DFT results

## Pd5La (space group P6/mmm)
DFT-PBE results
calculated band gap: 0.00 eV

## MoWO6 (space group Pm), two-dimensional structure, number of layers: 2
HSE06@PBE results
calculated band gap: 2.33 eV

## GaTe (space group R3m), two-dimensional structure, number of layers: 4
PBE+D3(BJ) results
calculated band gap: 0.44 eV
experimental value: GaTe (C2/m): band gap = 1.67 eV (nanostructure, 4 layers, room-temperature photoluminescence peak)

## GaScO3 (space group Pnma)
HSEsol results
calculated band gap: 6.08 eV

## TiMg2GeO6 (space group R3)
hybrid DFT (HSE06) results
calculated band gap: 4.77 eV

## GaN, (10-10) surface plane, 5.6 Å thick layer
HSE06@PBE results
calculated band gap: 2.90 eV
experimental value: bulk GaN (wurtzite, P63mc): band gap = 3.4 eV (optical)

## Bi2O2Se (space group I4/mmm), (100) surface plane, 7.7 Å thick layer
PBE0 results
calculated band gap: 2.83 eV

## B4AlSb2As3 (space group Imm2)
HSE06@PBE results
calculated band gap: 1.18 eV

## In3As2Sb (space group Cm)
PW91 results
calculated band gap: 0.00 eV

## β-Ga2O3 (space group C2/m), (100) surface, 6.1 Å film
HSE06@PBE results
calculated band gap: 3.69 eV
experimental value: bulk Ga2O3 (β, C2/m): optical gap = 4.7 eV (single crystal, (100) face, UV transmission)

## NiNbSi (space group P4_2/mmc)
AM05 results
calculated band gap: 0.00 eV

## NbYO4 (space group Imm2), (010) surface plane, 13.2 Å thick layer
DFT (r2SCAN) results
calculated band gap: 4.21 eV
experimental value: bulk NbYO4 (monoclinic fergusonite, C2/c): band gap = 4.55 eV (powder, UV-vis diffuse reflectance)